Simulation summary

According to GW (G0W0@PBE), trigonal Zn2SSe (P3m1) has a calculated E_g (direct) of 2.673 eV.

According to GW (G0W0@PBEsol), cooperite (platinum monosulfide) has a calculated energy band gap of 1.20 eV. Measurements on it find a band gap of 0.64 eV (thermal gap).

At the PET-MAD-S 1.6 (machine-learned potential) level, rhombohedral MgZnO2 (R3m) (+1.5% equibiaxial strain in (0001)) (remark: without LO-TO splitting) shows a highest Γ-point phonon frequency of 551 cm-1.

According to r²SCAN, Ti3Ta3Al2 (R32) (on the lattice of Ti3W3Al2) has an electronic density of states near the Fermi level (within about 0.2 eV) of 1.230 states/eV per atom.

According to GGA-PBE, hexagonal TaB2 (tantalum diboride) (P6/mmm) (using the HfB2 cell parameters) (remark: without LO-TO splitting) has a highest Γ-point phonon frequency of 718 cm-1.

At the PET-OMAD-S (machine-learned potential) level, rhombohedral MgGeN2 (magnesium germanium nitride) (R3m) shows a C44 of 50.21 GPa, a Poisson's ratio from the Hill-averaged bulk and shear moduli of 0.295, a polycrystalline longitudinal elastic wave velocity v_l of 7.194 km s⁻¹, a polycrystalline shear wave velocity of 3.882 km s⁻¹ and a θ_D from the mean sound velocity of 563.9 K.

According to PET-OMat-S (machine-learned potential), rutile germanium oxide (P4_2/mnm) (+1.5% equibiaxial strain in (001)) has an average volume per atom of 10.0 A^3/atom. Experiment gives unstrained GeO2 (P42/mnm) a volume of 9.26 Å³/atom (diffraction).

At the HSE level, BN (F-43m) shows a calculated E_g (direct) of 10.61 eV. When BN (hexagonal (layered), P63/mmc) is measured, the smallest direct gap is 6.42 eV (film, 300 K, photocurrent excitation spectroscopy).

According to GW (G0W0@PBE), HfNiSi (F-43m) (at 2 GPa) has a calculated energy band gap of 1.31 eV.

According to PBE+D3(BJ), trigonal BaMg2As2 (P-3m1) (using the BaMg2Sb2 cell parameters) has a conduction-band effective mass of 0.09 m_0.

At the rev-vdW-DF2 level, hexagonal LaScO3 (lanthanum scandium oxide) (P-6m2) (under 3 GPa pressure) shows an average volume per atom of 18.2 A^3/atom. As measured, LaScO3 (Pnma) at ambient pressure has a volume of 13.31 Å³/atom (diffraction).

At the PET-OMAD-S (machine-learned potential) level, hcp Sc (P63/mmc) shows an average volume per atom of 23.6 A^3/atom. In the lab, it shows a volume of 24.97 Å³/atom (diffraction).

According to GGA-PBEsol, tetragonal Li2ClF (P4/mmm) has a conduction-band effective mass of 0.53 m_0.

At the GW (G0W0@PBE) level, wurtzite AlN (P63mc) (+2.4% uniaxial strain along [1-100]) shows a calculated E_g (direct) of 5.736 eV. Experiment gives unstrained AlN (hexagonal, P63mc) a band gap of 6.0 eV.

According to GGA-PBEsol, cubic HfAg2In (Fm-3m) has a C44 of 69.71 GPa and a Poisson's ratio from the Hill-averaged bulk and shear moduli of 0.390.

According to GGA-PBEsol, trigonal MgZnSe2 (P3m1) has a calculated E_g (direct) of 1.577 eV.

According to GGA-PBEsol, CaPd2As2 (I4/mmm) has a bulk modulus B_0 of 101 GPa.

At the MS2 level, trigonal GeSi2 (P3m1) (using the SnSi2 cell parameters) shows a calculated energy band gap of 1.11 eV.

According to GGA-PBE, InBN2 (P-4m2) (+1% biaxial strain in the (001) plane) has a strain energy per atom of 2.127 meV per atom and a mean in-plane normal stress in the tension-positive convention of 3.248 GPa.

According to r²SCAN, L12 TiPd3 (Pm-3m) (under uniaxial strain of -1.6% in the [001] direction) has a c-axis resistivity–mean free path product of 31.00 10⁻¹⁶ Ω m², a strain energy per atom of 2.029 meV per atom and a uniaxial stress σ (positive in tension) of -2.715 GPa.

According to PET-OMat-S (machine-learned potential), Ti2VCN2 (P3m1) (remark: without LO-TO splitting) has a highest Γ-point phonon frequency of 655 cm-1.

At the GGA-PBEsol level, tetragonal Hf2Pd (I4/mmm) (+1% equibiaxial strain in (001)) shows a ρ_0λ within the basal plane of 12.21 10⁻¹⁶ Ω m², a c-axis resistivity–mean free path product of 12.73 10⁻¹⁶ Ω m², a strain energy per atom of 2.049 meV per atom and a mean in-plane normal stress in the tension-positive convention of 1.827 GPa.

At the HSE level, 3C-carborundum (under uniaxial strain of -2% in the [110] direction) shows a calculated energy band gap of 2.04 eV. When unstrained SiC (3C, F-43m) is measured, the band gap is 2.2 eV (bulk).

According to MACE-MPA-0 (machine-learned potential), cubic RuCu2Al (Fm-3m) has an average volume per atom of 13.0 A^3/atom.

At the GGA-PBEsol level, antifluorite disodium selenide shows a bulk modulus B_0 of 25 GPa.

According to PET-MAD-S 1.6 (machine-learned potential), Nb4Al2CN (P-3m1) has a bulk modulus B_0 of 179 GPa.

According to PBEsol+D3, β-cristobalite silicon dioxide (I-42d) (remark: doubtful: it relaxed to a cell whose proportions differ from the given one's by over 8%) has a calculated energy band gap of 6.20 eV. Measurements on SiO2 (phase not stated) find a band gap of 8.8 eV.

According to GW (G0W0@PBE), alpha-trimagnesium diantimonide (under 2 GPa pressure) has a calculated E_g (direct) of 1.732 eV.

At the r²SCAN level, cubic SbB3N4 (P-43m) shows an electronic density of states near the Fermi level (within about 0.2 eV) of 0.357 states/eV per atom.

At the PBE0 level, calcite-type indium orthoborate (R-3c) shows a calculated E_g (direct) of 5.926 eV.

According to LDA, zinc-blende aluminium arsenide (F-43m) (under uniaxial strain of -0.5% in the [001] direction) (remark: doubtful: the result may have an error that comes from the set-up or the analysis) has a conduction-band effective mass of 0.33 m_0. In the lab, unstrained AlAs (zincblende, F-43m) shows an electron mass of 0.35 m_e (X minimum).

According to GGA-PBEsol, trigonal Ga2AlN3 (P3m1) (+3% equibiaxial strain in (0001)) has a bulk modulus B_0 of 156 GPa.